First-principles data

At the DFT (PBEsol) level, Li4TaBiNb2O12 (space group R3) (-1.5% uniaxial strain along [0001]) shows a ΔE vs. the undeformed cell of 1.520 meV/atom and a tension-positive uniaxial stress of -2.973 GPa.
According to r2SCAN meta-GGA, PdCs₂Cl₆ (space group No. 225) has a minimum optical phonon frequency ω_min at the Γ point (imaginary modes negative) of 52.96 cm-1.
At the DFT-LDA level, BeLiAs (space group No. 129) (uniaxial [100] strain of +2%, laterally clamped) shows a directionally averaged hole effective mass (harmonic mean) of 0.289 m₀, a ΔE vs. the undeformed cell of 2.636 meV/atom and a tension-positive uniaxial stress of 3.118 GPa.
At the vdW-DF2 level, filled skutterudite Fe₄LaP₁₂ (biaxially strained by +1% in the (001) plane) (remark: doubtful) shows a density of states within about 0.4 eV of the Fermi energy of 0.300 states/eV per atom.
According to MACE-MPA-0 (machine-learned potential), a 2D slab of WSSe has a mean 2D Young's modulus of 86.61 N/m.
According to GW (G0W0 from PBE), SiC₂ (space group No. 164) has a theoretical min. direct gap of 2.981 eV.
At the PET-OMAD-S+D3(BJ) (machine-learned potential) level, Zn₅Mg₂O₇ (space group No. 160) (under 16 GPa pressure) shows an atomic volume of 11 A^3/atom.
According to DFT (PBE), Al4P3Sb (space group R3m) (-2% uniaxial strain along [0001]) (remark: doubtful: the gap is so narrow that the bands may be inverted) has a directionally averaged hole effective mass (harmonic mean) of 0.283 m₀.
At the PET-MAD-S 1.6+D3(BJ) (machine-learned potential) level, HgZn3S4 (space group P3m1) shows a shear modulus (VRH average) of 25.65 GPa, a polycrystalline Young's modulus (Hill) of 68.75 GPa, a C11 of 104.2 GPa, a C12 of 54.37 GPa, a C13 of 47.75 GPa and a C33 of 140.1 GPa.
According to SevenNet-0 (machine-learned potential), MoGeSi (space group I4mm) has a minimum optical phonon frequency ω_min at the Γ point (imaginary modes negative) of 120.5 cm-1.
According to r2SCAN meta-GGA, GaInAsP (space group No. 156) has a theoretical min. direct gap of 0.508 eV.
According to DFT (PBEsol), ordered W₀.₂Mo₀.₈C (space group No. 38) (biaxially strained by +1.6% in the (001) plane) has a unit-cell edge length a of 2.855 angstrom, a unit-cell parameter b of 14.70 angstrom, a c-axis lattice parameter of 4.962 angstrom, a ρ of 10.01 g/cc, a mean nearest-neighbour (NN) spacing of 2.191 angstrom and a d_min(W–first shell) of 2.188 angstrom.
According to MACE-MPA-0 (machine-learned potential), Al₉NbTi₂ (space group No. 12) has an atomic volume of 16 A^3/atom.
At the HSE03 level, Ge2SSe (space group Amm2) shows a theoretical band-gap energy of 0.7 eV. Measurements on Ge2SSe (alloy, Pnma) find a band gap of 1.28 eV (optical absorption).
According to LAK, Pd₅PtFeMn (space group No. 47) (at the lattice parameters of MnFePtNi₅) has a theoretical band-gap energy of 0.0 eV.
At the PET-OMat-S (machine-learned potential) level, NiAs-type MoN (space group No. 194) (uniaxial [112̄0] strain of +4.5%, laterally clamped) shows a ΔE vs. the undeformed cell of 29.43 meV/atom and a tension-positive uniaxial stress of 19.64 GPa.
According to bond-order (force field), ZnCd₂Te₃ (space group No. 44) (biaxially strained by -3% in the (010) plane, cell otherwise fixed) has a ΔE vs. the undeformed cell of 18.86 meV/atom and a mean biaxial stress (tension positive) of -3.339 GPa.
At the PET-OMat-S (machine-learned potential) level, Be₄CdSSe₄ (space group No. 44) (remark: without LO-TO splitting) shows a highest optical phonon frequency at Γ of 581 cm-1.
According to r2SCAN meta-GGA, Al2NP (space group P3m1) (+1% biaxial strain in the (0001) plane) has a ΔE vs. the undeformed cell of 2.219 meV/atom and a mean biaxial stress (tension positive) of 2.433 GPa.
At the DFT (PBEsol) level, ordered GeTe₀.₂₅Se₀.₇₅ (space group No. 160) (+1.2% axial strain in the [0001] direction) shows a tension-positive uniaxial stress of 0.519 GPa.
According to DFT-LDA, a 2D slab of GaFeO₂Br₂ has a formation energy of -1.4 eV per atom.
At the EAM (force field) level, Ni₂Pt (space group No. 164) shows an atomic volume of 12 A^3/atom.
At the rev-vdW-DF2 level, Se (space group No. 12) shows an atomic volume of 23 A^3/atom. As measured, Se (P21/c) has a volume of 28.47 Å³/atom (173 K, diffraction).
According to r2SCAN meta-GGA, Co₄MoTi (space group No. 216) has a density of states within about 0.2 eV of the Fermi energy of 1.661 states/eV per atom.
According to DFT (PBE), ordered InP₀.₅As₀.₅ (space group No. 160) (biaxially strained by +2.4% in the (0001) plane, cell otherwise fixed) has a ΔE vs. the undeformed cell of 12.28 meV/atom and a mean biaxial stress (tension positive) of 2.779 GPa.
At the DFT (PBE) level, ordered GaTe₀.₅Se₀.₅ (space group No. 69) (biaxially strained by -0.5% in the (001) plane) shows a theoretical band-gap energy of 0.0 eV. In experiments on GaTe0.5Se0.5 (alloy, monoclinic, C2/m), the band gap is 1.8 eV (nanostructure, photoluminescence).
At the r2SCAN+rVV10 level, TiTa2NbCo8 (space group R3m) (+1.6% uniaxial strain along [0001]) shows a density of states within about 0.4 eV of the Fermi energy of 1.088 states/eV per atom, a DOS spin polarization near E_F of 1.53 % and a largest on-site spin moment of 1.448 μB.
According to DFT (PBEsol), Pd₂LaSb₂ (space group No. 129) (biaxially strained by +1% in the (100) plane, cell otherwise fixed) has a density of states within about 0.2 eV of the Fermi energy of 0.381 states/eV per atom, a ΔE vs. the undeformed cell of 3.104 meV/atom and a mean biaxial stress (tension positive) of 2.168 GPa.
According to r2SCAN meta-GGA, cubic WO₃ (-1.2% axial strain in the [111] direction) has a ΔE vs. the undeformed cell of 1.313 meV/atom and a tension-positive uniaxial stress of -2.382 GPa.
According to rigid-ion Morse (force field), SnMg₂SiO₆ (space group No. 146) has a shear modulus (VRH average) of 74.30 GPa, a polycrystalline Young's modulus (Hill) of 193.5 GPa, a C11 of 328.6 GPa, a C12 of 140.4 GPa, a C13 of 76.70 GPa and a C33 of 252.7 GPa.
According to r2SCAN meta-GGA, NbV₂TiO₈ (space group No. 65) (remark: doubtful: differences from other cells or methods may come from unequal k-meshes, smearings or other settings) has a largest on-site spin moment of 1.142 μB.
At the DFT (PBE) level, CrN (space group No. 139) (-2.4% axial strain in the [110] direction) shows a unit-cell edge length a of 2.904 angstrom, a c-axis lattice parameter of 4.131 angstrom, a ρ of 6.293 g/cc, a mean nearest-neighbour (NN) spacing of 2.023 angstrom, a d_min(Cr–first shell) of 2.023 angstrom and a maximum distance from Cr to its first-shell neighbors of 2.084 angstrom. In the lab, unstrained CrN (cubic, Fm-3m) shows a density of 6.14 g/cm³ (theoretical).